[LDA] RbYS2 in R-3m, rhombohedral (remark: without LO-TO splitting): highest zone-center phonon frequency = 279 cm-1
[GGA-PBEsol] Ag3Al5 in Fmm2 (remark: without LO-TO splitting): highest zone-center phonon frequency = 303 cm-1
[GGA-PBEsol] Na2RhO2F in P-3m1, trigonal (remark: without LO-TO splitting): highest zone-center phonon frequency = 511 cm-1
[vdW-DF-C09] MgCdSe2 in P-4m2 (remark: without LO-TO splitting): highest zone-center phonon frequency = 316 cm-1
[GGA-PBEsol] phi-AgIn2 in I4/mcm, -3% biaxial strain in the (001) plane, other dimensions held (remark: without LO-TO splitting): highest zone-center phonon frequency = 191 cm-1
[MACE-MPA-0 (machine-learned potential)] ZrPd3B in Pm-3m, cubic (remark: without LO-TO splitting): highest zone-center phonon frequency = 473 cm-1
[HSE06] Ti2MoGa2 in C2/m, monoclinic (remark: doubtful: it relaxed to a cell whose proportions differ from the given one's by over 8%; without LO-TO splitting): highest zone-center phonon frequency = 284 cm-1
[r²SCAN] CoPt2NiSi2 in R3m (remark: without LO-TO splitting): highest zone-center phonon frequency = 394 cm-1
[PET-MAD-S 1.6+D3(BJ) (machine-learned potential)] Cd2Mg3STe4 in R3m, rhombohedral (remark: without LO-TO splitting): highest zone-center phonon frequency = 304 cm-1
[GGA-PBEsol] In2AlN3 in P3m1, trigonal, -2% equibiaxial strain in (0001) (remark: without LO-TO splitting): highest zone-center phonon frequency = 752 cm-1
[r²SCAN] Mg2CdZn2O5 in R3m, rhombohedral (remark: without LO-TO splitting): highest zone-center phonon frequency = 629 cm-1
[HSE06] SrRuTeO6 in P312, trigonal, at 20 gigapascals (remark: without LO-TO splitting): highest zone-center phonon frequency = 776 cm-1
[HSE06] ScHf5 in P-62m (remark: without LO-TO splitting): highest zone-center phonon frequency = 220 cm-1
[Stillinger-Weber (force field)] Cd2HgZnTe4 in R3m, rhombohedral (remark: without LO-TO splitting): highest zone-center phonon frequency = 262 cm-1
[r²SCAN] CGeSi4 in Imm2, orthorhombic (remark: without LO-TO splitting): highest zone-center phonon frequency = 595 cm-1
[GGA-PBEsol] In2Al2NP3 in P3m1, trigonal (remark: without LO-TO splitting): highest zone-center phonon frequency = 515 cm-1
[PET-OMat-S+D3(BJ) (machine-learned potential)] CsRbLi3I5 in Cm, monoclinic (remark: without LO-TO splitting): highest zone-center phonon frequency = 324 cm-1
[GGA-PBEsol] ZrPd2Ag in I4/mmm, tetragonal (remark: without LO-TO splitting): highest zone-center phonon frequency = 192 cm-1
[r²SCAN] Au2ZnSiS2Se2 in C2, monoclinic (remark: without LO-TO splitting): highest zone-center phonon frequency = 456 cm-1
[HSE06] Pd3In in Pm-3m (remark: without LO-TO splitting): highest zone-center phonon frequency = 193 cm-1
[PET-MAD-S 1.6 (machine-learned potential)] Ba2Cu3Al in Cm, monoclinic (remark: without LO-TO splitting): highest zone-center phonon frequency = 276 cm-1
[MACE-MPA-0 (machine-learned potential)] TiNi5 in Cmmm, orthorhombic (remark: without LO-TO splitting): highest zone-center phonon frequency = 256 cm-1
[GGA-PBEsol] GeSi3 in P-3m1, trigonal (remark: without LO-TO splitting): highest zone-center phonon frequency = 491 cm-1; vs measured: Si0.75Ge0.25 (diamond-type random alloy, Fd-3m): highest zone-centre phonon 502 cm⁻¹ (film, 300 K, Raman scattering)
[HSE06] CsRbCd2P2 in P4mm, tetragonal, +0.8% equibiaxial strain in (001) (remark: without LO-TO splitting): highest zone-center phonon frequency = 242 cm-1